HSE gives LiYS₂ (space group C2/m, monoclinic) an average volume per atom of 20.3 Å^3/atom.

r²SCAN predicts that ordered Au₃I₀.₅Br₁.₅ (space group Cmcm, orthorhombic) has an average volume per atom of 29.0 Å^3/atom.

r²SCAN predicts that KPt₂ScS₆ (space group C2/m, monoclinic) has an average volume per atom of 25.4 Å^3/atom.

r²SCAN predicts that Hf₃Co₂PdSn₃ (space group P6̄2m, hexagonal) has an average volume per atom of 18.1 Å^3/atom.

r²SCAN+rVV10 gives high-pressure uranium trioxide an average volume per atom of 13.2 Å^3/atom. Measurements on UO3 (Pm-3m) find a volume of 17.82 Å³/atom (diffraction).

GGA-PBE gives 1T-Li₂MnO₂ an average volume per atom of 9.3 Å^3/atom. As measured, it has a volume of 9.38 Å³/atom (diffraction).

r²SCAN gives inverse perovskite LiSrH3 (space group Pm-3m) an average volume per atom of 10.9 Å^3/atom.

r²SCAN gives YAlTeO6 (space group P312) an average volume per atom of 11.9 Å^3/atom.